First-principles data

At the r2SCAN level, the (10-10) surface of cadmium mercury sulfide CdHgS₂ (R-3m) (4.7 Å thick film) (remark: doubtful) shows a work function of 5.4 eV.

At the BEEF-vdW level, the (100) surface of CaMg5Ga2 (Immm) (10.1 Å film) shows a work function of 3.6 eV.

At the r2SCAN level, B substituting for Zn (site 2 of 2) in BeZn4S5 (I-4m2) (1 in 20) shows a lattice constant a of 3.706 Å, a lattice constant c of 26.46 Å, a mean distance from the doped site to its 4 nearest neighbours of 1.988 Å and a change in volume per atom of -1.685 %.

According to MACE-MPA-0 (machine-learned potential), the (001) surface of yttrium aluminum silicide Y₂Al₃Si₂ (C2/m) (6.4 Å thick film) has a surface energy of 1.2 J/m2.

At the r²SCAN+D3(BJ) level, a 2D sheet of CuC₂NH₂Br (P-1) (2-layer stack) shows a cleavage energy of 0.3 J/m2.

At the HSE06 level, an intermetallic TaCo₄Ga₃(100) slab (I4/mmm) (4.1 Å thick film) shows a density of states within about 0.2 eV of the Fermi level of 0.255 states/eV per atom, a spin polarisation near the Fermi level of 51.12 % and a largest spin moment on one atom of 1.732 μB.

According to MS1, the (11-20) surface of CsO3Br (R3m) (9.7 Å film) has an electron affinity of 1.5 eV.

According to rev-vdW-DF2, a TcCs₂Br₄I₂(100) slab (I4/mmm) (15.5 Å thick film) has a density of states within about 0.2 eV of the Fermi level of 1.504 states/eV per atom.

According to PBE0, the neutral tellurium vacancy (V_Te) (site 1 of 4) in Ga₈Te₄Se₃S (P1) (cell size N_atoms = 32) has a calculated widest gap near the Fermi level of 1.173 eV and a calculated gap between filled and empty levels of 1.173 eV.

At the r²SCAN+D3(BJ) level, arsenic incorporated on the tellurium sublattice (As_Te) (next to 3 Ti) in titanium platinum telluride TiPtTe₄ (P-3m1) (on 1 of 16 sublattice sites) shows a lattice constant a of 3.927 Å, a lattice constant c of 11.72 Å, a mean distance from the doped site to its 3 nearest neighbours of 2.526 Å and a change in volume per atom of -1.542 %.

At the HISS level, an intermetallic Ba₂PtAuAl₄(010) slab (Amm2) (10.7 Å thick film) shows a work function of 3.8 eV.

According to PBEsol, neutral interstitial gold (Auᵢ) in intermetallic Au₂Ag (I4₁/amd) (cell size N_atoms = 24) has a density of states within about 0.4 eV of the Fermi level of 0.285 states/eV per atom.

According to rev-vdW-DF2, Hg6AsP3Cl4 (P1) has a volume of 28 Å³/atom.

According to LDA, a 2D sheet of Li₂TeI₆ (R-3) (1 ML) has a calculated band gap of 2.1 eV.

According to r2SCAN, an intermetallic Ir₅Pt(110) slab (P4/mmm) (7.7 Å thick film) has a mean distance to the nearest neighbour of 2.641 Å, a distance between the film's outermost nuclei of 5.780 Å and a shortest distance between two atoms of 2.607 Å.

According to r2SCAN, a Mo₃TaCN(100) slab (Imm2) (8.5 Å thick film) has a surface energy of 2.1 J/m2.

According to HSE12, an intermetallic WAgCu(100) slab (I4mm) (10.9 Å thick film) (remark: doubtful: it includes the strain energy of another functional's geometry) has a surface energy of 1.9 J/m2.

At the r2SCAN level, an intermetallic NiAu₂(001) slab (C2/m) (20.1 Å thick film) shows a calculated band gap of 0.0 eV.

According to r2SCAN, Er substituting for Sr (8-fold site) in SrHfO3 (Cmcm) (1 in 8) (remark: doubtful: the cell's symmetry or starting geometry may have kept it from a lower structure) has a substitution energy of 0.6 eV.

According to EV93, HfTiSe3Te (P21/m) has a density of states within about 0.4 eV of the Fermi level of 0.355 states/eV per atom.

According to HSE06, chalcostibite CuSbS2 (Pnma) has a volume of 21 Å³/atom. As measured, it has a volume of 20.70 Å³/atom (diffraction).

According to HSE06, the neutral copper vacancy (V_Cu) in cesium lithium copper bromide CsLiCu₂Br₄ (I222) (cell size N_atoms = 32) has a calculated widest gap near the Fermi level of 3.096 eV, a calculated gap between filled and empty levels of 0.717 eV and a largest spin moment on one atom of 0.616 μB.

According to LDA, the neutral potassium vacancy (V_K) in potassium lead oxide K₂Pb₂O₃ (I2₁3) (cell size N_atoms = 28) (remark: doubtful) has a net spin moment of the cell of 0.303 μB and a largest spin moment on one atom of 0.023 μB.

According to BLYP, vanadium incorporated on the zirconium sublattice in WC-type ZrTe (on 1 of 18 sublattice sites) has a density of states within about 0.4 eV of the Fermi level of 0.411 states/eV per atom, a spin polarisation near the Fermi level of 17.73 %, a net spin moment of the cell of 1.182 μB and a largest spin moment on one atom of 2.219 μB.

According to PET-OMat-S (machine-learned potential), intermetallic Hf₄Pt₄ZnCd₃ (P-1) has an energy of formation of -0.7 eV/atom.

At the r2SCAN level, MnFeCoSi (F-43m) (remark: doubtful: it includes the strain energy of another functional's geometry) shows an energy of mixing from Mn2CoSi and Fe2CoSi in the F-43m structure of 3.661 meV/atom.

According to HSE06, gallium incorporated on the aluminum sublattice (Ga_Al) in intermetallic Pt₇Al (Fm-3m) (on 1 of 4 sublattice sites) has a substitution energy of 0.9 eV.

At the r²SCAN+SOC level, a Nb₂TiCN₂(110) slab (I4/mmm) (8.7 Å thick film) shows a density of states within about 0.2 eV of the Fermi level of 0.387 states/eV per atom.

According to MACE-MPA-0 (machine-learned potential), a neutral Zr vacancy (site 2 of 3) in Zr3TiC2Sn2 (P3m1) (32-atom cell, from the pure elements) has a defect formation energy of 4.3 eV.

According to HSE06, Sn₄SeS₃C₄N₄F₄ (Pm) (remark: doubtful: it includes the strain energy of another functional's geometry) has an energy of mixing from SnSCNF and SnSeCNF in the Pnma structure of 0.038 meV/atom.

According to LDA, SrAgCu (P-6m2) (remark: doubtful: it includes the strain energy of another functional's geometry) has an energy of formation of -0.1 eV/atom.

According to r²SCAN+D4, a 2D sheet of Ga₃In₃SeTe₅ (Cm) (1 ML) has an energy of formation of -0.4 eV/atom.